With mBEEF, we obtain for tetragonal BaAu2GaGe (I-4m2, no. 119) (under biaxial strain of -2.25% in the (110) plane) a density of states within about 0.2 eV of the Fermi level of 0.420 states/eV per atom, an energy relative to the unstrained cell of 4.771 meV/atom and a mean in-plane stress, positive in tension of -1.613 GPa.
Calculations on orthorhombic Nb3VC2N2 (Pmm2, no. 25) with mBEEF yield a density of states within about 0.2 eV of the Fermi level of 0.459 states/eV per atom.
Calculations on PdNiGe (P4/nmm) (+1.5% uniaxial strain along [110], other dimensions held) with HSE06 yield a density of states within about 0.2 eV of the Fermi level of 0.134 states/eV per atom, an energy relative to the unstrained cell of 2.548 meV/atom and a uniaxial stress, positive in tension of 3.977 GPa.
Calculations on tetragonal Mg2Sc2Cu (I4/mmm, no. 139) (-1.5% uniaxial deformation along [100]) with r²SCAN yield a density of states within about 0.2 eV of the Fermi level of 0.665 states/eV per atom.
With WC, we obtain for cubic Li3Ga (Fm-3m, no. 225) a density of states within about 0.2 eV of the Fermi level of 0.400 states/eV per atom and a mean Fermi velocity of 8.033 10⁵ m/s.
Calculations on tetragonal HfMo2VC4 (I4/mmm, no. 139) with HSE06 yield a density of states within about 0.2 eV of the Fermi level of 0.416 states/eV per atom.
With revTPSS, we obtain for ZnPSe (Pmn21) a density of states within about 0.2 eV of the Fermi level of 0.362 states/eV per atom.
Experiment gives unstrained Fe3Si (DO3 ordered, Fm-3m) an ordered moment of 1.35 μB (for Fe, polarized neutron diffraction). Calculations on Fe3Si (Fm-3m) (-1.6% uniaxial strain along [001]) with MVS yield a density of states within about 0.2 eV of the Fermi level of 0.742 states/eV per atom, a mean Fermi velocity of 3.988 10⁵ m/s, a spin polarisation near the Fermi level of -52.99 % and a largest spin moment on one atom of 2.717 μB.
With AM05, we obtain for V (Fd-3m) a density of states within about 0.2 eV of the Fermi level of 1.426 states/eV per atom.
With HISS, we obtain for Zn4Si (Im-3m) a density of states within about 0.2 eV of the Fermi level of 0.273 states/eV per atom.
Calculations on tetragonal YRu2P2 (I4/mmm, no. 139) (applied [100]–[001] shear of +1.12%) with r²SCAN yield a density of states within about 0.2 eV of the Fermi level of 0.357 states/eV per atom, an energy relative to the unstrained cell of 0.571 meV/atom and a shear stress of 1.056 GPa.
With TM, we obtain for ScZrRhCu (F-43m) (at 3 GPa) a density of states within about 0.2 eV of the Fermi level of 0.734 states/eV per atom and a mean Fermi velocity of 3.975 10⁵ m/s.